DFT results

In the lab, bulk WP2 (Cmc21) shows a band gap of 0 eV (a metal, no gap). With SOGGA, we obtain for the (0 1 0) surface of WP2 (space group C2/m, no. 12) (7.9-Å-thick slab) a calculated band gap of 0.0 eV.

Calculations on Mo substituting for Fe in Zr2Nb3Fe (space group R-3m) (1 in 4) with mBEEF (remark: doubtful: it includes the strain energy of another functional's geometry) yield a substitution energy of -0.2 eV.

Calculations on Te substituting for As in MgHgSi2As4 (space group I-4) (1 in 20) with GGA-PBEsol yield a substitution energy of 0.9 eV.

With MACE-MPA-0 (machine-learned potential), we obtain for Li2GeZrSe4 (space group P2/m) a bulk modulus of 42 GPa.

With LDA, we obtain for CrRh (space group Cmmm, no. 65) (remark: doubtful: it includes the strain energy of another functional's geometry) a formation energy of -0.1 eV per atom.

Calculations on neutral Ta_W (next to 4 Ta, 1 V and 9 W) in TaVW4 (space group P4/mmm, no. 123) (24-site supercell, all Δμ = 0 relative to the elemental phases) with HSE (remark: doubtful: it includes the strain energy of another functional's geometry) yield a formation energy of 0.2 eV.

Calculations on CdSnO3 (space group R3c) with HSE yield a shear modulus (Hill average) of 81.59 GPa, a Young's modulus (Hill average) of 212.3 GPa, an elastic constant C11 of 325.5 GPa, an elastic constant C12 of 153.0 GPa, an elastic constant C13 of 115.8 GPa and an elastic constant C33 of 222.9 GPa.

Calculations on the (11-20) surface of CsScMnBr6 (space group P312, no. 149) (6.8-Å-thick slab) with GGA-PBEsol yield a surface energy of 0.1 J/m².

With HSE12s, we obtain for a (110) film of Zr3Ti2Zn (about 9 Å thick, with Mn for the outermost Ti) a density of states within about 0.2 eV of the Fermi level of 0.821 states/eV per atom.

With r²SCAN, we obtain for LaCu2Ag2Si2 (space group P2/m) a lattice constant a of 4.160 Å, a lattice constant b of 4.362 Å, a lattice constant c of 7.002 Å, a density of 7.366 g/cm³, a mean distance to the nearest neighbour of 2.568 Å and a mean distance from Ag to its 2 nearest neighbours of 2.511 Å.

Calculations on Fe_Al in CuAl2O4 (space group I4_1/amd, no. 141) (site fraction 1/8) with GGA-PBEsol yield a lattice constant a of 5.712 Å, a lattice constant c of 8.080 Å, a mean distance from the doped site to its 6 nearest neighbours of 1.888 Å and a change in volume per atom of -0.010 %.

Calculations on the (0 0 1) surface of Ca3VN3 (space group Cmcm, no. 63) (10.0-Å-thick slab) with r²SCAN+D3(BJ) yield a surface energy of 1.2 J/m².